Computed values

FeNaGe2O6 [C2/c, no. 15] by MS1 (remark: not the ground state) -> highest spin moment of any atom 4.172 μB [experiment: ordered moment 4.09 μB (single crystal, for Fe, single-crystal neutron diffraction)]
PtSn2S6 [R-3, no. 148], 2D sheet, number of layers: 1 by DFT-LDA -> VBM depth below vacuum 6.85 eV
MgZn5S2Se4 [Cm], neutral Zn vacancy (site 1 of 5), 24-atom cell, from the pure elements by r²SCAN -> defect formation enthalpy ΔHf 3.90 eV
Al6Ni4CoRh [Pmm2, no. 25], neutral Co on the Al site (Co_{Al}) (next to 6 Al, 2 Co, 4 Ni and 2 Rh), 24-atom supercell by r²SCAN -> electronic density of states near the Fermi level (within about 0.4 eV) 0.456 states/eV per atom, spin polarisation near the Fermi level -12.78 %
Zn2Cd2Mg3O7 [Cm, no. 8], neutral Mg vacancy defect (v_{Mg}) (site 1 of 3), 42-atom supercell by r²SCAN -> average outward breathing displacement of the defect's nearest neighbours 0.284 Å, maximum host-atom displacement 0.346 Å
6H-SiC [P6_3mc, no. 186] by HSE -> computed max. energy gap near EF 3.004 eV, computed energy gap between occupied and unoccupied states 3.004 eV [experiment: band gap 3.0 eV (6H, 300 K)]
Sr2InSn [P21/m], (100) surface, 6.2 Å film by r²SCAN+SOC -> workfunction 3.05 eV
Ti2IrPtCu2Al2 [P-4m2], neutral Pt vacancy, 32-atom cell, from the pure elements by r²SCAN+SOC (remark: doubtful: it includes the strain energy of another functional's geometry) -> defect formation enthalpy ΔHf 3.52 eV
Hf8SbAs3 [Amm2, no. 38] by GGA-PBEsol -> E_f -0.68 eV per atom
Ti4C3As [P6_3/mmc, no. 194] by PET-OMat-S (machine-learned potential) -> elastic stiffness constant C44 141.4 GPa, VRH Poisson's ratio 0.244
Pt2Co2LaSi [Cmmm, no. 65] by GGA-PBEsol (remark: doubtful) -> reflectance at 589 nm 60.69 %, extinction coefficient k at 589 nm 3.711
YLi2RbCl6 [R-3, no. 148], (11-20) surface, 13.0 Å thick film by HSE -> computed Eg^dir 6.118 eV
Sn4AgCo2 [R-3m, no. 166], (0001) surface, 9.0 Å thick film by GGA-PBEsol -> γ_surf 0.97 J/m^2
Sn2ReMoS8 [P1, no. 1], Ge dopant on a Sn site (Ge_{Sn}) (site 1 of 2), 1 out of 6 by HISS -> electronic density of states near the Fermi level (within about 0.4 eV) 0.171 states/eV per atom
WZrN2 [P-6m2, no. 187], neutral W self-interstitial (W_{i}), 32-atom supercell by r²SCAN+SOC -> electronic density of states near the Fermi level (within about 0.4 eV) 0.376 states/eV per atom
Sc2Sr2BaO6 [I4/mmm, no. 139] by HSE -> computed Eg^dir 3.382 eV
CuGePS [R3m, no. 160], (11-20) surface, 3.7 Å thick film by SOGGA -> VBM depth below vacuum 5.37 eV
AgUCsSe3 [Cmcm, no. 63], neutral U vacancy defect (v_{U}), 36-atom supercell by EV93 -> electronic density of states near the Fermi level (within about 0.4 eV) 0.363 states/eV per atom, spin polarisation near the Fermi level 93.23 %, net magnetic moment of the simulation cell (spin only) 6.014 μB, highest spin moment of any atom 1.781 μB
SnRuLa, (001) surface slab, around 10 Å in thickness, indices relative to the ordered structure's axes, outermost La exchanged for Lu by DFT-LDA -> workfunction 3.58 eV
B2 CoSc, (110) surface, 6.5 Å thick film by PBEsol+SOC (remark: doubtful: it includes the strain energy of another functional's geometry) -> γ_surf 1.99 J/m^2
GaAgPtMg [F-43m, no. 216], In dopant on a Mg site (In_{Mg}), 1 out of 8 by TM -> electronic density of states near the Fermi level (within about 0.4 eV) 0.324 states/eV per atom
Ca3Pd2Sn3 [C2/m] by HSE -> electronic density of states near the Fermi level (within about 0.2 eV) 0.347 states/eV per atom
GaCuY2 [Fm-3m, no. 225], (110) surface, 9.9 Å thick film by optB88-vdW (remark: doubtful: it includes the strain energy of another functional's geometry) -> γ_surf 1.21 J/m^2
HfGeSi2O8 [Cmm2, no. 35], N dopant on an O site (N_{O}) (next to 1 Ge, 1 Hf and 1 Si), 1 out of 16 by r²SCAN+D3(BJ) -> substitution energy E_sub 4.86 eV